First-principles data

Formula, Symmetry, System, Method, Result, experimental value
Ga3ZnZr2, R-3m, "Hf_Zr, 1 out of 8", r2SCAN, lattice constant a 5.254 Å; cell length c 12.63 Å; mean distance between the dopant and its 16 nearest neighbours 3.091 Å; ΔV/V (per-atom volumes) -0.303 %, -
Zr2AgIn, I4/mmm, -, r2SCAN, lattice constant a 4.403 Å; cell length c 8.616 Å, -
AsP3Si2Zn2, C2, -, r2SCAN, lattice constant a 11.85 Å; cell length b 5.423 Å; cell length c 5.443 Å, -
B20 NiSi, P213, "Pd substituting for Si, 1 in 16", r2SCAN, lattice constant a 4.474 Å; mean distance between the dopant and its 7 nearest neighbours 2.595 Å; ΔV/V (per-atom volumes) 0.638 %, -
Ga5InN5Sb, P3m1, "As_N (site 3 of 5), 1 out of 15", r2SCAN, lattice constant a 3.314 Å; cell length c 18.87 Å; mean distance between the dopant and its 4 nearest neighbours 2.504 Å; ΔV/V (per-atom volumes) 0.378 %, -
Ag8Al, I4/mmm, -, r2SCAN, lattice constant a 8.637 Å; cell length c 4.105 Å; ρ_calc 9.652 g/cc; ⟨dNN⟩ 2.844 Å; mean separation ⟨d⟩ between silver and its 12 closest neighbors 2.890 Å, -
B2Li2S5, Cmcm, -, HSE06, lattice constant a 15.91 Å; cell length b 6.553 Å; cell length c 6.944 Å, "a = 15.864, b = 6.433, c = 6.862 Å (diffraction, on the paper's own axes)"
aluminium monotelluride, Fm-3m, -, r2SCAN, lattice constant a 5.838 Å; ρ_calc 5.161 g/cc; ⟨dNN⟩ 2.919 Å; mean separation ⟨d⟩ between tellurium and its 6 closest neighbors 2.919 Å, -